Formula	Symmetry	Functional	Volume [Å³/atom]	experiment
full-Heusler Ru<sub>2</sub>VSi	-	RPBE	13	-
thallium vanadium sulfide	I-43m	r²SCAN	27	volume 26.41 Å³/atom (diffraction)
IrSn<sub>2</sub>	Fm-3m	AM05	21	volume 21.22 Å³/atom (diffraction)
Sc<sub>5</sub>Ga<sub>3</sub>	P6<sub>3</sub>/mcm	RPBE	22	-
L21 Pd<sub>2</sub>ZrIn	-	MS2	18	-
Pt2Si	I4/mmm	LAK	16	volume 15.49 Å³/atom (diffraction)
CaSnO3	Pnma	MS2	13	volume 12.42 Å³/atom (diffraction)
monoclinic ZrO2	P21/c	optB86b-vdW	12	volume 11.74 Å³/atom (diffraction)